Calculated properties

When MgZn2O3 in Cm (-1% biaxial strain in the (001) plane) is calculated with DFT (LDA), the theoretical band gap is 1.49 eV. When MgZn2O3 (alloy, P63mc) is measured, the band gap is 3.99 eV (film, optical transmission).
We ran MACE-MPA-0 (machine-learned potential) on the Co-Cu-Al compound CoCuAl in Pmmm and found that its lowest optical phonon at the zone centre (negative if imaginary) is -106.6 cm⁻¹.